monoclinic arsenic monoxide [P21/c]
functional: r²SCAN+rVV10
shear modulus: 22 GPa
Young's modulus: 53 GPa

cubic TaMnSb [F-43m]
functional: DFT-r2SCAN
shear modulus: 79 GPa
Young's modulus: 199 GPa

monoclinic Pd3AuS4 [P2/m]
functional: DFT-r2SCAN
shear modulus: 15 GPa
Young's modulus: 44 GPa

bixbyite Ti2O3 [Ia-3]
functional: r²SCAN+U
shear modulus: 65 GPa
Young's modulus: 175 GPa
measured: Ti2O3 (α-Al2O3 type, R-3c): shear modulus = 93.92 GPa (300 K, Hill average of single-crystal constants, ultrasonic pulse)

monoclinic Li31ZnO(CN2)15(OH) [Cm]
functional: r²SCAN+rVV10
shear modulus: 14 GPa
Young's modulus: 39 GPa

cubic NaWO3 [Im-3]
functional: DFT-r2SCAN
shear modulus: 95 GPa
Young's modulus: 238 GPa

monoclinic arsenic tritelluride
functional: r²SCAN+rVV10
shear modulus: 18 GPa
Young's modulus: 45 GPa

triclinic MnSiAs2O6 [P-1]
functional: r²SCAN+U
shear modulus: 14 GPa
Young's modulus: 35 GPa

orthorhombic Fe2Ga [Pnma]
functional: DFT-r2SCAN
shear modulus: 63 GPa
Young's modulus: 166 GPa

orthorhombic uranium borocarbide [Cmcm]
functional: DFT-PBEsol
shear modulus: 159 GPa
Young's modulus: 386 GPa

rhombohedral Cs3Y2I9 [R-3c]
functional: DFT-r2SCAN
shear modulus: 3 GPa
Young's modulus: 8 GPa

monoclinic CaPbV2O8 [C2/m]
functional: r²SCAN+U
shear modulus: 33 GPa
Young's modulus: 84 GPa

rhombohedral Ac2Pd6Si [R-3m]
functional: DFT-r2SCAN
shear modulus: 23 GPa
Young's modulus: 65 GPa

9R-barium ruthenate
functional: DFT-r2SCAN
shear modulus: 45 GPa
Young's modulus: 120 GPa

hexagonal MoReN [P63mc]
functional: DFT-r2SCAN
shear modulus: 208 GPa
Young's modulus: 528 GPa

orthorhombic Sc2HfGe3 [Cmcm]
functional: DFT-r2SCAN
shear modulus: 65 GPa
Young's modulus: 163 GPa

monoclinic BeAs2O6 [C2]
functional: DFT-r2SCAN
shear modulus: 37 GPa
Young's modulus: 90 GPa

La3AgSnS7 [P63]
functional: DFT-r2SCAN
shear modulus: 29 GPa
Young's modulus: 76 GPa

monoclinic silver chromium thiophosphate [P2/c]
functional: r²SCAN+rVV10
shear modulus: 16 GPa
Young's modulus: 42 GPa

monoclinic Hf4ZnC3Te [P21/m]
functional: DFT-r2SCAN
shear modulus: 87 GPa
Young's modulus: 218 GPa

NiAuGa [P4mm]
functional: r²SCAN+rVV10
shear modulus: 30 GPa
Young's modulus: 85 GPa

tetragonal NaY2Au4 [I4/mmm]
functional: DFT-r2SCAN
shear modulus: 25 GPa
Young's modulus: 61 GPa

cubic GeTe [Fm-3m]
functional: DFT-r2SCAN
shear modulus: 46 GPa
Young's modulus: 106 GPa
measured: GeTe (R3m): shear modulus = 20 GPa (resonant ultrasound spectroscopy at room temperature); GeTe (rhombohedral, R3m): Young's modulus = 58.5 GPa (ceramic, 300 K, derived from ultrasonic sound velocities)

monoclinic RbTaNb2O8 [P2/c]
functional: DFT-r2SCAN
shear modulus: 33 GPa
Young's modulus: 87 GPa

orthorhombic BaSc2TeSe2S [Cmcm]
functional: DFT-r2SCAN
shear modulus: 33 GPa
Young's modulus: 83 GPa

orthorhombic Mg8ZrHg7 [Pmm2]
functional: DFT-r2SCAN
shear modulus: 21 GPa
Young's modulus: 57 GPa

β1-NiZn
functional: DFT-r2SCAN
shear modulus: 70 GPa
Young's modulus: 186 GPa

tetragonal Lu6V5SiO24 [I-4m2]
functional: r²SCAN+U
shear modulus: 57 GPa
Young's modulus: 153 GPa

hexagonal Na4Mg2Sn6B9N9Se10S6 [P-6m2]
functional: r²SCAN+rVV10
shear modulus: 27 GPa
Young's modulus: 69 GPa

tetragonal Na2CdO2 [I4/mmm]
functional: DFT-r2SCAN
shear modulus: 19 GPa
Young's modulus: 50 GPa

BaTh5P6 [P-3m1]
functional: DFT-r2SCAN
shear modulus: 50 GPa
Young's modulus: 129 GPa

trigonal Ag4InNbS6 [P3]
functional: DFT-r2SCAN
shear modulus: 16 GPa
Young's modulus: 45 GPa